First-principles data

Co<sub>3</sub>Fe<sub>3</sub>O<sub>8</sub> [R-3m] by GGA-PBEsol => unit-cell edge length a 5.617 Å, lattice parameter c 14.10 Å
MoWTaAs<sub>2</sub>P [Cm] by LDA => mass density 11.42 g/cm3, mean nearest-neighbor separation 2.496 Å, unit-cell edge length a 6.578 Å, lattice constant b 6.608 Å, lattice parameter c 8.738 Å, conventional unit-cell parameter β 100.8 °
HfO2 [Pbca], (001) surface, 15.3 Å film by GGA-PBE => E<sub>vac</sub> − E<sub>VBM</sub> 7.2 eV
HfZrCN [R3m], neutral O interstitial, 28-atom cell, from the pure elements by SevenNet-l3i5 (machine-learned potential) => E<sub>f</sub> -0.9 eV
1T-HfSe2 [P-3m1], sheet, 3 layers by HSE06 => computed direct band gap 2.176 eV [measured: bulk HfSe2 (1T, P-3m1): smallest direct gap 2.02 eV (reflectivity)]
PtIrGeSi [Pmc2<sub>1</sub>] by r2SCAN+SOC (remark: doubtful: it includes the strain energy of another functional's geometry) => enthalpy of formation -0.6 eV per atom
Al<sub>3</sub>As<sub>2</sub>Sb [I-4m2], (100) surface plane, t<sub>film</sub> = 4.2 Å by rSCAN => E<sub>vac</sub> − E<sub>VBM</sub> 5.4 eV
Si<sub>4</sub>GeC<sub>3</sub> [P-43m], tin at the silicon position (Sn<sub>Si</sub>), substituted fraction x = 1/16 by GGA-PBE => substitution energy E<sub>sub</sub> 1.6 eV